DFT results

Th2Mn3Co [P63/mmc] by r2SCAN -> bulk modulus 77 GPa
blossite (copper pyrovanadate) by r2SCAN+U -> bulk modulus 80 GPa [lab value: Cu2V2O7 (C2/c): bulk modulus = 53.9 GPa (single crystal, single-crystal X-ray diffraction in helium)]